## monoclinic Zn2GaAl3O8 in Cm, +3% [010] uniaxial strain, lateral dimensions fixed
PBEsol results
average distance from each atom to its closest neighbor: 1.918 Å
distance from zinc to the closest atom in its first coordination shell: 1.963 Å
maximum first-shell bond length around zinc: 1.971 Å

## orthorhombic Ta10Ge3Si3 in Fmm2, [100] axis strained uniaxially by +1.6%
PBEsol results
computed bandgap energy: 0.00 eV

## chalcopyrite CdSnAs2
PBEsol results
E_f: -0.09 eV/atom
observed: formation enthalpy = -60.7 kJ/mol, or -0.157 eV/atom

## monoclinic SrAgMnF6 in C2/c
r²SCAN results
magnetic moment per atom: 0.44 μB per atom

## trigonal BSbO4 in P3_121
r²SCAN results
remark: doubtful
orientationally averaged effective hole mass (harmonic average): 2.985 m0

## monoclinic K2GeO3 in C2/c
rev-vdW-DF2 results
conduction-band effective mass: 0.51 m0

## HT-clinoenstatite MgSiO3
PBE results
volume: 11.1 Å³/atom
observed: MgSiO3 (Pbca): volume = 10.39 Å³/atom (diffraction)

## tetragonal Mn2NiZn in P4/mmm, [100] axis strained uniaxially by +2%
PBE results
volume: 13.2 Å³/atom

## tetragonal ZnAl2Se4 in I-4
PBE results
computed bandgap energy: 2.14 eV
observed: band gap = 3.5 eV (single crystal, 298 K)

## AlB5N3P3 in Amm2, at 3 GPa
WC results
remark: doubtful
average DOS within approximately ±0.4 eV of the Fermi level: 0.129 states/eV per atom

## tetragonal BaMn2Sb2 in I4/mmm, constrained to the BaMn2As2 lattice
PBEsol results
average distance from each atom to its closest neighbor: 2.689 Å
average distance from the Sb site to its 4 nearest neighbors: 2.534 Å

## tetragonal AuLi3 in P4/mmm
rSCAN results
remark: doubtful: it includes the strain energy of another functional's geometry
E_f: 0.01 eV/atom